Computed values

formula; symmetry; system; theory; remark; result; measured
Ba3CaIr2O8 (barium calcium iridium oxide); P-3m1, No. 164; -; DFT (LDA); doubtful: it includes the strain energy of another functional's geometry; formation energy from the elements -2.1 eV per atom; -
Pu4 S3 Se1; Pm-3m, No. 221; -; DFT-PBEsol; -; mean atomic volume 22 Å³/atom; -
ZrPt2Se6 (zirconium platinum selenide); P-31m, No. 162; -; r2SCAN+D3(BJ); -; mean atomic volume 24 Å³/atom; -
Hg3CdS4 (mercury cadmium sulfide); P-43m, No. 215; -; DFT-PBEsol; -; mean atomic volume 25 Å³/atom; -
intermetallic SrCa2Sn4; Immm, No. 71; -; DFT-r2SCAN; -; mean atomic volume 32 Å³/atom; -
Ag1 Ga1 Hg2 S2 Se2; P1, No. 1; -; B1WC; -; calculated direct gap Eg,dir 0.865 eV; -
RbBeAs (rubidium beryllium arsenide); P63/mmc, No. 194; -; DFT-HSE06; -; "crystal density 3.844 g/cm³; mean nearest-neighbor separation 2.692 Å; unit-cell parameter a 3.893 Å; cell parameter along the c axis 11.15 Å; mean As-site bond distance (CN = 3) 2.248 Å"; -
Lu1 N1 O2 Ti1; Imma, No. 74; -; mBJ; -; "strong-absorption edge at α = 10 × 10⁴ cm⁻¹ 2.285 eV; 589 nm reflectivity 26.26 %; index of refraction at 589 nm 3.075; extinction coefficient k at 589 nm 0.274; index of refraction at 193 nm 2.196; extinction coefficient k at 193 nm 0.994"; -
Fe3Ir; P4/mmm; -; DFT (LDA); -; net magnetic moment μ 2.0 μ_B/atom; -
C6H8Tl2O4; P-1, No. 2; -; r2SCAN+D3(BJ); -; calculated direct gap Eg,dir 3.785 eV; -
C4 Ge1 Si7; P3m1, No. 156; -; PET-OMat-S (machine-learned potential); -; formation energy from the elements 0.7 eV per atom; -
Pu2SOBr2; P-4m2; -; SevenNet-l3i5 (machine-learned potential); -; mean atomic volume 22 Å³/atom; -
C6H8B2O4; P-1, No. 2; +1.2% biaxial strain parallel to (010); r2SCAN+D3(BJ); -; mean atomic volume 9 Å³/atom; unstrained C6H8B2O4 (P-1): volume = 9.30 Å³/atom (293 K, diffraction)
Cr5NiTe8 (chromium nickel telluride); P2/m, No. 10; -1.5% biaxial strain parallel to (001); DFT-HSE06; doubtful; net magnetic moment μ 1.0 μ_B/atom; -
Ga2F3; C2/m; -; MS2; -; CBM effective mass 0.63 m_e; -
Ge1 O6 Pb1 Te1; P312, No. 149; -; TASK; -; CBM effective mass 0.48 m_e; -
Sc5InTe4 (scandium indium telluride); I4/m, No. 87; 0.5 GPa; DFT-r2SCAN; -; "unit-cell parameter a 9.310 Å; cell parameter along the c axis 5.869 Å; crystal density 5.548 g/cm³; mean nearest-neighbor separation 2.890 Å; mean In-site bond distance (CN = 6) 2.873 Å"; -
BiH3 (bismuth hydride); Ama2, No. 40; -; HSE06+D3(BJ); -; calculated direct gap Eg,dir 3.845 eV; -
P1 Sn1 Te2 Y4; Imma, No. 74; ordering with C2/m symmetry, 46% of pairs unlike; MACE-MPA-0 (machine-learned potential); -; total energy minus that of the P2/m configuration in which 46% of pairs are unlike -0.786 meV per atom; -
InCuTiCl6 (indium copper titanium chloride); P312, No. 149; -0.75% biaxial strain parallel to (0001); DFT-PBEsol; -; calculated direct gap Eg,dir 0.357 eV; -
carbon dioxide; Cmce, No. 64; -; DD-r2SCANH; -; calculated direct gap Eg,dir 12.49 eV; -
LiAuH2S2; Pm; -; DFT-r2SCAN; -; "crystal density 4.560 g/cm³; mean nearest-neighbor separation 1.704 Å; unit-cell parameter a 4.782 Å; unit cell dimension b 4.217 Å; cell parameter along the c axis 4.887 Å; conventional unit cell angle β 93.76 deg"; -
Rh5TlAl4; P4/mmm; +3.6% shear strain between [100] and [001]; DFT-HSE06; -; calculated bandgap energy 0.0 eV; -
Nb5Si3; I4/mcm; at 12 GPa; DFT-r2SCAN; -; mean atomic volume 15 Å³/atom; Nb5Si3 (I4/mcm) at ambient pressure: volume = 16.03 Å³/atom (diffraction)
La2FeAlO6 (lanthanum iron aluminum oxide); C2/m, No. 12; +2% biaxial strain parallel to (001); optB88-vdW; -; net magnetic moment μ 0.5 μ_B/atom; -
C4H12Al2B12Cl12; P21/c, No. 14; 2 GPa; HSE06+D3; -; calculated direct gap Eg,dir 4.421 eV; -
wolframite-type nickel molybdate; -; 10 GPa; DFT-HSE06; -; calculated bandgap energy 2.9 eV; NiMoO4 (P2/c) at ambient pressure: band gap = 1.7 eV (polycrystal, 295 K, optical reflectance edge)
MgAgScSe3 (magnesium silver scandium selenide); Cm, No. 8; -; DFT (LDA); -; CBM effective mass 0.31 m_e; -
MnFe3Pd3Ni; Pmm2; at 4 GPa; DFT-PBEsol; -; "D(E) averaged from about 0.2 eV below to about 0.2 eV above EF 0.703 states/eV per atom; electron spin polarization in an energy window around EF -50.79 %; largest atomic spin magnetic moment 3.364 μ_B"; -
intermetallic Sc4AgNi2Li; R-3m, No. 166; -; PET-OMat-S (machine-learned potential); -; mean atomic volume 18 Å³/atom; -
CsBiSSe; R3m; -0.8% biaxial strain in the (0001) plane; DFT (LDA); -; CBM effective mass 0.19 m_e; -
4H-silicon carbide; -; [1-100], [11-20] shear strain component = +4.5%; EDIP (force field); -; "strain energy Es 9.961 meV per atom; shearing stress 6.727 GPa"; -